DFT results

Calculations on Sc2FeRuIn2 (Amm2, no. 38) (uniaxial strain ∥ [100]: +1.2%) with DFT-r2SCAN yield a calculated lowest direct bandgap of 0.370 eV.
With DFT-HSE06, we obtain for Ga2BNP2 (Cm, no. 8) a calculated lowest direct bandgap of 1.441 eV.
Calculations on MgCd2S2Te (P3m1) with HISS yield a calculated lowest direct bandgap of 1.340 eV.
Calculations on GeO2 (Ima2, no. 46) (uniaxial strain ∥ [100]: -2%) with DFT-HSE06 yield a calculated lowest direct bandgap of 5.860 eV. When unstrained GeO2 (rutile, P42/mnm) is measured, the band gap is 4.68 eV (10 K, optical absorption).
With B3PW91, we obtain for Y2Se3 (R-3c, no. 167) a calculated lowest direct bandgap of 3.531 eV, a modulus of rigidity (Hill average) of 23.52 GPa, an E_VRH of 62.73 GPa, a C11 of 92.91 GPa, a C12 of 52.24 GPa and a C13 of 46.82 GPa.
With GW (G0W0@HSE06), we obtain for Cs2InBiCl6 (Fm-3m, no. 225) a calculated lowest direct bandgap of 2.821 eV.
With GW (G0W0@r2SCAN), we obtain for BTe (R3m, no. 160) a calculated lowest direct bandgap of 3.406 eV.
With HSE06+D3, we obtain for SbF3 (Ama2) a calculated lowest direct bandgap of 6.101 eV.
Calculations on MgLa2TiO6 (C2/m) (-1.2% uniaxial strain along [001]) with DFT-HSE06 yield a calculated lowest direct bandgap of 5.037 eV.
With DFT-PBEsol, we obtain for AgCNS (R3m) (+1.5% uniaxial strain along [1-100]) a calculated lowest direct bandgap of 2.481 eV.
With DFT-HSE06, we obtain for GeTe2 (Fdd2, no. 43) a calculated lowest direct bandgap of 1.381 eV.
Calculations on Cd2Mg2SeTe3 (P3m1, no. 156) (+1.5% [1-100]/[11-20] shear strain) with HISS+SOC yield a calculated lowest direct bandgap of 2.052 eV.
With mBEEF, we obtain for rutile SnO2 (P4_2/mnm, no. 136) (uniaxial strain ∥ [001]: +1.2%) a calculated lowest direct bandgap of 1.581 eV. Measurements on unstrained SnO2 (P42/mnm) find a band gap of 3.6 eV (bulk).
With DFT-HSE06, we obtain for Cs4TlCl5 (I4, no. 79) (uniaxial strain ∥ [100]: +1.2%) a calculated lowest direct bandgap of 5.268 eV.
Calculations on MgP2O6 (C2/m, no. 12) with DFT-HSE06 yield a calculated lowest direct bandgap of 7.355 eV.
Calculations on Si4C3Ge (I-42m, no. 121) with DFT (LDA) (remark: doubtful: the gap is so narrow that the bands may be crossed or inverted) yield a calculated lowest direct bandgap of 0.030 eV.
Calculations on PtS (P4_2/mmc, no. 131) with revPBE0 yield a calculated lowest direct bandgap of 2.524 eV. Experiment gives PtS (P42/mmc) a band gap of 0.64 eV (tetragonal, B17, polycrystal, thermal gap, p-type).
Calculations on Mg2GeO4 (Imma) (on the lattice of Mg2ZrO4) with HLE16 yield a calculated lowest direct bandgap of 3.325 eV. When Mg2GeO4 (spinel, Fd-3m) is measured, the optical gap is 5.1 eV (film, spectroscopic ellipsometry).
Calculations on SrHfO3 (R-3c, no. 167) with DFT-HSE06 yield a calculated lowest direct bandgap of 5.807 eV. Experiment gives SrHfO3 (Pnma) a band gap of 6.1 eV (film, spectroscopic ellipsometry).
Calculations on CdSeO4 (Pmn21) with DFT-HSE06 yield a calculated lowest direct bandgap of 4.331 eV.
Calculations on Cs2CaI4 (I4/mmm, no. 139) (+1.6% isotropic strain within the (001) plane) with DD-r2SCANH yield a calculated lowest direct bandgap of 6.419 eV.
With r2SCANh, we obtain for Cd4ZnSeTe4 (R3m, no. 160) a calculated lowest direct bandgap of 1.389 eV.
With TASK, we obtain for AlIn3P3Sb (Pm, no. 6) (uniaxial strain ∥ [100]: +1.2%) a calculated lowest direct bandgap of 1.206 eV.
With SCAN+rVV10, we obtain for SiO2 (P6_322, no. 182) (uniaxial strain ∥ [0001]: +1.6%) a calculated lowest direct bandgap of 6.074 eV. As measured, unstrained SiO2 (P42/mnm) has an optical gap of 8.75 eV (single crystal, 290 K, optical absorption threshold).